crystal; space group; system; functional; calculated band gap [eV]; experiment
WNiO₄; P2/c, monoclinic; under uniaxial strain of -3.6% in the [001] direction; DFT-HSE06; 3.42; unstrained WNiO4 (monoclinic wolframite, P2/c): band gap 3.0 eV (powder, 300 K, optical absorption)